{"formula": "orthorhombic RbCu2VS4", "sg": "Ama2", "xc": "revPBE+D3", "lattice constant a [Å]": 7.178, "lattice constant b [Å]": 17.913, "lattice constant c [Å]": 5.331, "measured": "a = 7.382, b = 18.187, c = 5.413 Å (293 K, diffraction, on the paper's own axes)"}
{"formula": "sulvanite Cu3NbS4", "sg": "P-43m", "xc": "BLYP", "lattice constant a [Å]": 5.693, "measured": "a = 5.5 Å (294 K, diffraction)"}
{"formula": "beta-brass (CuZn)", "xc": "rVV10", "lattice constant a [Å]": 2.978, "measured": "a = 2.951 Å (CsCl type (B2))"}
{"formula": "MgTe2O5", "sg": "Pbcn", "xc": "r²SCAN", "lattice constant a [Å]": 7.291, "lattice constant b [Å]": 10.697, "lattice constant c [Å]": 5.988, "measured": "a = 7.239, b = 10.658, c = 5.988 Å (295 K, diffraction, on the paper's own axes)"}
{"formula": "α-Rh2O3", "xc": "HSEsol", "lattice constant a [Å]": 5.063, "lattice constant c [Å]": 13.716, "measured": "a = 5.108, c = 13.81 Å (powder)"}
{"formula": "tetragonal BiOBr", "xc": "optB88-vdW", "lattice constant a [Å]": 3.957, "lattice constant c [Å]": 8.268, "measured": "a = 3.926, c = 8.103 Å (PbFCl type, 298 K)"}
{"formula": "triclinic TlInP2Se6", "sg": "P-1", "xc": "rVV10", "lattice constant a [Å]": 6.587, "lattice constant b [Å]": 7.621, "lattice constant c [Å]": 12.345, "cell angle α [degrees]": 99.61, "cell angle β [degrees]": 94.26, "cell angle γ [degrees]": 114.60}
{"formula": "Co2MnGe", "sg": "Fm-3m", "xc": "OFR2", "lattice constant a [Å]": 5.659, "measured": "a = 5.743 Å (L2_1 full Heusler)"}
{"formula": "triclinic Ba2B10O17", "sg": "P-1", "xc": "r²SCANh", "lattice constant a [Å]": 6.719, "lattice constant b [Å]": 9.908, "lattice constant c [Å]": 10.092, "cell angle α [degrees]": 76.12, "cell angle β [degrees]": 82.75, "cell angle γ [degrees]": 72.89}
{"formula": "tetragonal Cs2Ag2TiS4", "sg": "P42/mcm", "xc": "HSE06+D3", "lattice constant a [Å]": 5.944, "lattice constant c [Å]": 13.374, "measured": "a = 6.024, c = 13.566 Å (153 K, diffraction)"}
{"formula": "hexagonal Lu5Sn3", "sg": "P63/mcm", "xc": "B3LYP", "lattice constant a [Å]": 8.813, "lattice constant c [Å]": 6.479}
{"formula": "α-KNO3", "xc": "RPBE", "lattice constant a [Å]": 7.090, "lattice constant b [Å]": 5.646, "lattice constant c [Å]": 9.503, "measured": "a = 5.41 Å (oP20, on the paper's own axes)"}
{"formula": "skutterudite CoAs3", "xc": "vdW-DF3-opt2", "lattice constant a [Å]": 8.224, "measured": "a = 8.204 Å (skutterudite, 298 K, powder X-ray diffraction)"}
{"formula": "monteponite (CdO)", "xc": "RPBE", "lattice constant a [Å]": 4.824, "measured": "a = 4.69 Å"}
{"formula": "L12 ScAl3", "sg": "Pm-3m", "xc": "SCAN", "lattice constant a [Å]": 4.080, "measured": "a = 4.1 Å (Cu3Au type)"}
{"formula": "rhombohedral LuCo3", "sg": "R-3m", "xc": "r²SCAN", "lattice constant a [Å]": 4.985, "lattice constant c [Å]": 23.651, "measured": "a = 4.955, c = 24.101 Å (PuNi3 type, X-ray diffraction)"}